DFT results

| crystal | space group | system | theory | result | observed |
|---|---|---|---|---|---|
| BeMgSe₂ | I-42d | - | HSE06 | computed least direct gap 3.62 eV | - |
| Bi₃SbSe₆ | P2₁/m | - | HSE06 | computed least direct gap 1.22 eV | - |
| BeSiAsP | Cc | - | phonons at Γ and the response to a field (r²SCAN) | static permittivity, as AMSET was given it 10.3; polar phonon's effective energy 59 meV | - |
| chalcopyrite lithium indium ditelluride | - | temperature: 300, mass of: Li, mass: 107.9 | Boltzmann equation in r²SCAN+rVV10, with Li's mass set to 107.9 | share of the lattice thermal conductivity that is tunnelling between modes at 300 K by the Boltzmann equation in r2SCAN, with one element's mass changed 2.95 %; share of the heat-carrying phonons' scattering that is by four-phonon collisions at 300 K by the Boltzmann equation in r2SCAN, with one element's mass changed 19.7 %; free path beyond which half of the heat is carried at 300 K by the Boltzmann equation in r2SCAN, with one element's mass changed 72.9 nm; lattice thermal conductivity along a at 300 K by the Boltzmann equation in r2SCAN, with one element's mass changed 2.35 W/(m K); lattice thermal conductivity along b at 300 K by the Boltzmann equation in r2SCAN, with one element's mass changed 2.35 W/(m K); lattice thermal conductivity along c at 300 K by the Boltzmann equation in r2SCAN, with one element's mass changed 3.01 W/(m K) | - |
| rock-salt protactinium mononitride(211) surface | - | - | r²SCAN+rVV10 | surface energy 2.56 J/m2 | - |
| InScTe₃ | C2/m | - | HSEsol | magnetic moment 0.00 μB/atom | - |
| BeZnTe₂ | I-42d | - | HSE06 | computed band gap 2.80 eV | - |
| calcium polonide (CaPo) | Fm-3m | - | r²SCAN+rVV10 | density 6.02 g/cm³; energy above competing phases -429 meV/atom; cohesive energy 3.96 eV/atom | density 6.04 g/cm³ (halite type) |
| chalcopyrite AgInSe2 | I-42d | - | HSE06 | volume 28.3 Å³/atom | volume 27.00 Å³/atom (diffraction) |
| V₂MnBaO₈ | C2/m | - | r²SCAN+U | volume 14.6 Å³/atom | - |
| LiSr₄CuO₁₀C₂ | I-42m | - | r²SCAN+rVV10 | magnetic moment 0.00 μB/atom | - |
| Bi₂PbBa₂ | Immm | - | r²SCAN | formation energy -0.89 eV/atom | - |
| Ba₃CoC₃N₃ | P6₃/m | - | r²SCAN | density 4.43 g/cm³; energy above competing phases -135 meV/atom; cohesive energy 5.54 eV/atom | - |
| Cu2Ga2TeS3 | C2 | - | r²SCAN+rVV10 | formation energy -0.57 eV/atom | - |
| NiTa₂Se₇(401) surface | C2/m | nonmagnetic calculation | r²SCAN+rVV10 | surface energy 0.26 J/m2 | - |
| Ba3Sb2S7 | C2/c | - | HSE06, with r²SCAN's spin-orbit correction | computed band gap in the photodiode 2.76 eV | - |
| Ga₃SiCN₃ | Pmn2₁ | temperature: 300 | Boltzmann equation in PET-MAD, on a structure that the potential relaxed and DFT didn't | share of the lattice thermal conductivity that is tunnelling between modes at 300 K by the Boltzmann equation in a learned potential 0.26 %; share of the heat-carrying phonons' scattering that is by four-phonon collisions at 300 K by the Boltzmann equation in a learned potential 3.1 %; free path beyond which half of the heat is carried at 300 K by the Boltzmann equation in a learned potential 481.7 nm; lattice thermal conductivity along a at 300 K by the Boltzmann equation in a learned potential 139.05 W/(m K); lattice thermal conductivity along b at 300 K by the Boltzmann equation in a learned potential 90.25 W/(m K); lattice thermal conductivity along c at 300 K by the Boltzmann equation in a learned potential 107.06 W/(m K) | - |
| Co₂YGe₂ | I4/mmm | - | r²SCAN | density 7.40 g/cm³; energy above competing phases -67 meV/atom; cohesive energy 4.82 eV/atom; states at Fermi level 0.48 per eV per atom | - |
| Sc₂SrS₄ | Pnma | temperature: 300, mass of: Sc, mass: 175.0 | Boltzmann equation in r²SCAN, with Sc's mass set to 175 | share of the lattice thermal conductivity that is tunnelling between modes at 300 K by the Boltzmann equation in r2SCAN, with one element's mass changed 6.34 %; share of the heat-carrying phonons' scattering that is by four-phonon collisions at 300 K by the Boltzmann equation in r2SCAN, with one element's mass changed 4.3 %; free path beyond which half of the heat is carried at 300 K by the Boltzmann equation in r2SCAN, with one element's mass changed 42.7 nm; lattice thermal conductivity along a at 300 K by the Boltzmann equation in r2SCAN, with one element's mass changed 2.37 W/(m K); lattice thermal conductivity along b at 300 K by the Boltzmann equation in r2SCAN, with one element's mass changed 4.55 W/(m K); lattice thermal conductivity along c at 300 K by the Boltzmann equation in r2SCAN, with one element's mass changed 2.65 W/(m K) | - |
| Ir3S8 | R-3 | - | r²SCAN | largest atomic moment 0.22 μB; magnetisation 0.00 T; lead of parallel spins over the best other order -17 meV per magnetic atom | - |
| AlSiS | R-3m | - | r²SCAN+rVV10 | lattice thermal conductivity along a at 300 K by the Boltzmann equation in r2SCAN 41.86 W/(m K); lattice thermal conductivity along b at 300 K by the Boltzmann equation in r2SCAN 41.86 W/(m K); lattice thermal conductivity along c at 300 K by the Boltzmann equation in r2SCAN 3.30 W/(m K); free path beyond which half of the heat is carried at 300 K by the Boltzmann equation in r2SCAN 78.7 nm; mean lattice thermal conductivity with one isotope of each element at 300 K by the Boltzmann equation in r2SCAN 29.59 W/(m K); share of the heat-carrying phonons' scattering that is by four-phonon collisions at 300 K by the Boltzmann equation in r2SCAN 7.1 % | - |
| ScTe₅ | Cmcm | - | r²SCAN | formation energy -0.55 eV/atom | - |
| Al₂Zn₃Te₆ | R3 | - | HSE06 | least vertical distance from the electrons' band to the next, near its edge, in HSE06, up to 5 eV 0.07 eV; greater of the two carriers' density-of-states masses in HSE06 1.05 mₑ | - |
| ScAgS₂ | R3m | - | HSE06 | highest vibration at Γ, without the longitudinal shift, in HSE06 368 cm⁻¹; scattering efficiency of the strongest Raman line above 50 cm⁻¹ in HSE06 431.8 10⁻⁹ per cm and steradian; scattering efficiency of all the Raman lines above 50 cm⁻¹, longitudinal ones aside, in HSE06 858.0 10⁻⁹ per cm and steradian; share of the strongest Raman line in the spectrum's area, in HSE06 50 %; frequency of the strongest Raman line in HSE06 199 cm⁻¹ | - |